Simulation summary

r²SCANh run on triclinic NbSb31O48 (P1, no. 1) finished: average volume per atom = 17.0 A^3/atom
r²SCAN run on hexagonal Co6GeSi (P-6m2, no. 187) finished: average volume per atom = 10.9 A^3/atom
r²SCAN+rVV10 run on Sr4Sb2Te (I-42d) finished: average volume per atom = 35.1 A^3/atom
r²SCAN+rVV10 run on UN (R-3m) finished: average volume per atom = 14.6 A^3/atom; vs lab value: UN (Fm-3m): volume 14.62 Å³/atom (diffraction)